Formula	Symmetry	System	lab value	Method	Result
Au2 Ce1 Si2	I4/mmm	-	ordered moment = 1.29 μB (for Ce, 5 K, ordered moment of the A-type antiferromagnet)	PBEsol+SOC	density of states within about 0.2 eV of the Fermi energy 1.716 states/eV per atom; highest spin moment of any atom 0.499 μ_B; largest single-atom μ_orb (magnitude) 0.484 μ_B
IrB	P63/mmc	-	-	DFT-HSE06	density of states within about 0.2 eV of the Fermi energy 0.109 states/eV per atom
Ca1 Ir2 O6	P-31m	at the lattice parameters of BaIr2O6	-	DFT (LDA)	density of states within about 0.2 eV of the Fermi energy 0.841 states/eV per atom; spin polarisation near the Fermi level 64.23 %; highest spin moment of any atom 0.423 μ_B
Rh4 Ru1 Ti5	P4/mmm	-	-	DFT-PBEsol	density of states within about 0.2 eV of the Fermi energy 1.173 states/eV per atom; single-crystal elastic constant C11 218.8 GPa; single-crystal elastic constant C12 237.8 GPa; single-crystal elastic constant C13 180.6 GPa; single-crystal elastic constant C33 283.5 GPa; single-crystal elastic constant C44 67.15 GPa